Simulation summary

Ca1 Ga1 N1 [P4/nmm], -1.6% equibiaxial strain in (001) by LDA → volume 14.7 Å³ per atom; vs measured: unstrained Ca1 Ga1 N1 (P4/nmm): volume 16.05 Å³/atom (diffraction)
zincblende HfC, at 12 GPa by MS2 → volume 14.8 Å³ per atom